First-principles data

- Ni2Cu2TeO6 (C2/m): DFT (PBEsol) volume 11.0 A^3/atom
- TiCr4C5 (R-3m): r²SCAN+rVV10 DOS within ~0.2 eV of E_F 0.312 states/eV per atom, spin polarisation near the Fermi level 54.44 %, largest local spin magnetic moment μ_spin 2.000 μB
- β-beryllia, -3% uniaxial strain along [100]: MACE-MPA-0 (machine-learned potential) volume 7.1 A^3/atom [experimental value: unstrained BeO (P42/mnm): volume = 6.97 Å³/atom (diffraction)]
- Al7N3Sb2As2 (P1): SevenNet-l3i5 (machine-learned potential) arithmetic mean of the Voigt and Reuss shear moduli 28.35 GPa, isotropic Young's modulus in the Voigt–Reuss–Hill (VRH) scheme 76.65 GPa, isotropic Poisson ratio (VRH) 0.352, polycrystalline P-wave velocity 5.440 km/s, polycrystalline transverse sound velocity 2.603 km/s, θ_D from the mean sound velocity 334.4 K